Computed values

Within MACE-MPA-0 (machine-learned potential), Pb2PtYb (space group P4/mmm, no. 123) is found to have a formation energy of -0.39 eV per atom.

Ti4Ni3Pt3 (space group C2/m) (2 + 2 superlattice) was studied in r2SCAN, where its density of states within about 0.4 eV of the Fermi level equals 0.659 states/eV per atom.

Within PET-OMat-S (machine-learned potential), ordered Hf0.5Zr0.5In3 (space group I4mm, no. 107) ((1,1) superlattice) is found to have an elastic Debye temperature of 225.5 K.

Within GLLB-SC, CdS3Se3Zn5 (space group R3, no. 146) ((1,1) superlattice) is found to have a mean electron effective mass of 0.16 electron masses.

In the lab, InP (sphalerite, F-43m) shows a hole mass of 0.4 m_e. indium phosphide (space group P4_2/mnm, no. 136) was studied in HSE06, where its hole mass (harmonic mean over directions) equals 0.254 m_e.

In the lab, ScN (Fm-3m) shows a volume of 10.94 Å³/atom (diffraction). scandium nitride (space group P4_2/mnm, no. 136) was studied in PBEsol, where its volume equals 14.5 Å³ per atom.

Within r2SCAN, LaFeAl3 (space group Pm-3m) is found to have a formation energy of -0.33 eV per atom.

Mg4Pd3Pt3Ta2 (space group P4/mmm, no. 123) ((1,1) superlattice) was studied in TM (remark: doubtful: it includes the strain energy of another functional's geometry), where its formation energy equals -0.61 eV per atom.

As measured, ScV0.5P0.5O4 (alloy, I41/amd) has a band gap of 3.46 eV (295 K, diffuse reflectance). O8PSc2V (space group I-4m2, no. 119) ((1,1) superlattice) was studied in M11, where its calculated band gap equals 10.31 eV.

Within HSE06, Mg4S2SeTe (space group P-4m2) is found to have a calculated band gap of 2.48 eV.

Mg2SSe3Zn2 (space group Fmm2, no. 42) ((1,1) superlattice) was studied in PBEsol, where its mean electron effective mass equals 0.15 electron masses.

Experiment gives BaTiO3 (P4mm) a refractive index of 2.365 (at 546 nm). tetragonal barium titanate (space group P4mm, no. 99) was studied in PBEsol, where its reflectance at 589 nm equals 21.80 %, its refractive index at 589 nm equals 2.752, its extinction coefficient at 589 nm equals 0.012, its refractive index at 193 nm equals 2.229 and its extinction coefficient at 193 nm equals 0.700.

Within PBEsol, ordered Cr3Sn0.5Ge0.5 (space group P-6m2, no. 187) ((1,1) superlattice) is found to have a density of states within about 0.4 eV of the Fermi level of 1.231 states/eV per atom.

GaLaSe2 (space group Pmn2_1, no. 31) was studied in r2SCAN, where its lattice constant a equals 4.331 Å, its lattice constant b equals 7.821 Å, its lattice constant c equals 5.911 Å, its density equals 6.079 g/cm³, its mean distance to the nearest neighbour equals 2.732 Å and its mean distance from Se to its nearest neighbour equals 2.687 Å.

Within r2SCAN, AuBi2CuSr4 (space group P4/nmm, no. 129) ((2,2) superlattice) is found to have a formation energy of -0.77 eV per atom.

dichromium phosphide (space group Fm-3m, no. 225) was studied in LDA (remark: doubtful), where its magnetocrystalline anisotropy (positive for an easy axis) equals 0.000 meV/atom, its magnetocrystalline anisotropy per volume (positive for an easy axis) equals 0.000 MJ/m³ and its orbital moment of the most magnetic element equals 0.002 μB.